[PET-MAD-S 1.6 (machine-learned potential)] LiInSSe (I212121), -1.5% uniaxial strain along [100]: cell volume per atom = 24.4 Å³ per atom
[r2SCAN] ordered K₀.₅Na₀.₅AgTe (P3̄m1, #164): cell volume per atom = 28.6 Å³ per atom
[LAK] TaGe (P213): cell volume per atom = 17.2 Å³ per atom
[r2SCAN+rVV10] Bi₂GeO₅ (Cmc2₁, #36), ε_biax = +1% in the (001) plane: cell volume per atom = 14.5 Å³ per atom [expt.: unstrained Bi2GeO5 (Cmc21): volume = 14.46 Å³/atom (diffraction)]
[PBEsol] ordered Ga₀.₂Al₀.₈P (I4̄, #82), ε_biax = -1.6% in the (001) plane: cell volume per atom = 20.1 Å³ per atom
[r2SCAN] Al₅InPAs₅ (Pmm2, #25), under 2 GPa pressure: cell volume per atom = 22.7 Å³ per atom
[LAK] cubic caesium silver bismuth bromide, ε_biax = +1.5% in the (001) plane: cell volume per atom = 38.3 Å³ per atom
[PBEsol] RuMn₂Si (Pmmm, #47) (remark: doubtful): cell volume per atom = 11.8 Å³ per atom
[rigid-ion Morse (force field)] cubic CaSiO3 perovskite (Pm-3m): cell volume per atom = 9.7 Å³ per atom [expt.: CaSiO3 (P-1): volume = 13.36 Å³/atom (diffraction)]
[r2SCAN] AuNaC₂ (C2/m, #12): cell volume per atom = 18.1 Å³ per atom
[HSE06] VAu₃Se₄ (P4̄3m, #215), ε_biax = +0.75% in the (110) plane: cell volume per atom = 28.0 Å³ per atom
[PET-OMat-S (machine-learned potential)] 3C-SiC (F-43m), +3% biaxial strain in the (111) plane: cell volume per atom = 11.1 Å³ per atom [expt.: unstrained SiC (F-43m): volume = 10.35 Å³/atom (diffraction)]
[PBEsol] PbZrBa₂O₆ (Fm3̄m, #225), +0.5% axial strain in the [111] direction: cell volume per atom = 15.1 Å³ per atom
[PBEsol] Al₂Mn₅ (R3̄m, #166) (remark: doubtful): cell volume per atom = 11.3 Å³ per atom
[PET-MAD-S 1.6+D3(BJ) (machine-learned potential)] TiAgCuFr₂S₄ (C222, #21), -2% axial strain in the [010] direction: cell volume per atom = 26.8 Å³ per atom
[r2SCAN] ordered AgIn₀.₅Ga₀.₅Se₂ (I4̄, #82): cell volume per atom = 26.4 Å³ per atom